Simulation summary

Within r2SCAN, γ-MoC in P-6m2, hexagonal (+3.6% shear, axes [0001] and [11-20]) is found to have a mean distance to the nearest neighbour of 2.160 Å, a shortest distance from Mo to its first shell of neighbours of 2.160 Å and a longest distance from Mo to its first shell of neighbours of 2.228 Å.
C7F5N in Pc, monoclinic was studied in LDA, where its calculated band gap equals 3.65 eV.
Within r2SCAN, VGeO4 in I4_1md, tetragonal is found to have a largest spin moment on one atom of 0.875 μB.
Experiment gives unstrained La2O2S (P-3m1) a volume of 19.70 Å³/atom (diffraction). hexagonal La2O2S (-1% strain applied along the [1-100] axis) was studied in r2SCAN, where its volume equals 19.7 Å³ per atom.
Within r2SCAN, YNiGe2 in Cmcm, orthorhombic is found to have a lattice constant a of 4.102 Å, a lattice constant b of 16.69 Å, a lattice constant c of 4.106 Å, a density of 6.919 g/cm³, a mean distance to the nearest neighbour of 2.508 Å and a shortest distance from Ge to its first shell of neighbours of 2.282 Å.
ScNi3Ga2 in P6_3/mmc, hexagonal was studied in HSE06, where its elastic constant C33 equals 208.4 GPa, its elastic constant C44 equals 70.88 GPa, its Poisson's ratio (Hill average) equals 0.282, its longitudinal speed of sound in a polycrystal equals 5.703 km/s, its transverse speed of sound in a polycrystal equals 3.142 km/s and its elastic Debye temperature equals 438.1 K.
Within r2SCAN, HfCo4Ge3 in I4/mmm, tetragonal (remark: doubtful: it relaxed to a cell whose proportions differ from the given one's by over 8%) is found to have a volume of 12.9 Å³ per atom.
Within HSE06, Cs2AuI3Br2 in P-1, triclinic is found to have a calculated band gap of 0.65 eV.
Within PBEsol, TaNi3 in Pmmn, orthorhombic (+2% strain applied along the [100] axis) is found to have a density of states within about 0.2 eV of the Fermi level of 0.614 states/eV per atom, an energy relative to the unstrained cell of 4.478 meV/atom and a uniaxial stress, positive in tension of 6.083 GPa.
Ca4Sn2S3O5 in Pm, monoclinic (-1% (001) biaxial strain) was studied in WC, where its mean electron effective mass equals 0.32 electron masses.
Within mBEEF, CrAu3 in I4/mmm, tetragonal is found to have a volume of 16.4 Å³ per atom.
Cu3Bi in P6_3/mmc, hexagonal was studied in PBEsol, where its lowest optical phonon at the zone centre (negative if imaginary) equals 57.13 cm⁻¹.